Compound; Symmetry; System; Theory; Remark; Result; experimental value
Heusler Cu2NiSn; -; -; PBE+D3; -; lattice constant a 5.986 angstrom; a = 5.92 Å (Cu2AlMn type (L21))
yttrium gallium garnet (Y3Ga5O12); -; -; revPBE+D3; of the electrons alone, at long wavelengths; "refraction index 2.03; birefringence magnitude 0.000"; refractive index = 1.919 (at 589 nm)
zinc chromite; Fd-3m; -; BLYP; the highest polar mode's; zone-center TO phonon frequency 551 cm^-1; -
calcite-type gallium borate; -; -; DFT-HSE06; -; ΔHf -2.2 eV atom⁻¹; -
B2 CoAl; Pm-3m; -; PBE0; -; lattice constant a 2.873 angstrom; a = 2.86 Å (CsCl type)
ClO8Pb2Se2V; P21; -; r2SCANh; -; ΔHf -1.5 eV atom⁻¹; -
BN; F-43m; -; optB88-vdW; -; zone-center TO phonon frequency 1023 cm^-1; zone-centre TO phonon = 130.9 meV, or 1056 cm⁻¹ (zincblende)
CdS4Tm2 thiospinel; -; -; LAK; -; lattice constant a 11.219 angstrom; a = 11.085 Å (experimental value from ICSD)
rhombohedral antimony; -; -; DFT-r2SCAN; -; E_coh 2.54 eV atom⁻¹; cohesive energy = 2.75 eV per atom (rhombohedral)
In3La; Pm-3m; -; optB88-vdW; -; volume per atom 27 Å3/atom; -
Cs2MgSe8Sn3; P212121; on the r2SCAN+rVV10 structure; G0W0@r2SCAN; -; calculated direct band gap 2.69 eV; band gap = 1.92 eV (orthorhombic)
Yb2Ti2O7; Fd-3m; -; DFT-r2SCAN; -; volume per atom 11 Å3/atom; volume = 11.48 Å³/atom (293 K, diffraction)
YbVO4; I41/amd; -; DFT-PBEsol; -; net spin moment 0.2 Bohr magnetons per atom; -
potassium niobate; Pm-3m; -; optB88-vdW; -; volume per atom 13 Å3/atom; KNbO3 (P4mm): volume = 12.98 Å³/atom (diffraction)
thallium gallium telluride; I4/mcm; -; DFT-PBEsol; -; "lattice constant a 8.350 angstrom; cell length c 6.766 angstrom"; a = 8.429, c = 6.865 Å (diffraction)
CsCl-type InPd; -; -; BLYP; -; "vL 3.33 km/s; shear sound velocity 1.29 km/s; Debye temperature (ΘD) 161 K"; -
copper iron sulfide; I-42d; -; r2SCAN+D3; "D3 may have made this false; with PBEsol+U's ε∞"; maximum Gamma-point phonon wavenumber with the LO-TO correction 393 cm^-1; -
Cs5P5Se12; P-4; -; BEEF-vdW; -; "lattice constant a 14.367 angstrom; cell length c 7.847 angstrom"; a = 13.968, c = 7.546 Å (292 K, diffraction)
AsK3Nb2Se11; Cc; on the r2SCAN+rVV10 structure; r2SCANh; -; calculated energy gap 2.0 eV; -
NaP2S6Sm; P21/c; on the r2SCAN structure; HLE17; 4f levels left out; calculated energy gap 3.2 eV; -
trigonal lithium hexafluorozirconate; -; -; r2SCAN0; -; volume per atom 11 Å3/atom; volume = 11.12 Å³/atom (diffraction)
double perovskite CaO6Sr2W; P21/c; on the r2SCAN structure; LC-ωPBE; -; calculated direct band gap 10.21 eV; band gap = 3.51 eV (double perovskite, powder, optical gap quoted from earlier work)
pyrite-type NiSe2; Pa-3; -; r2SCAN+D4; -; calculated energy gap 0.4 eV; -
spinel ZnCr2S4; Fd-3m; -; r2SCAN-L; -; volume per atom 18 Å3/atom; volume = 17.78 Å³/atom (diffraction)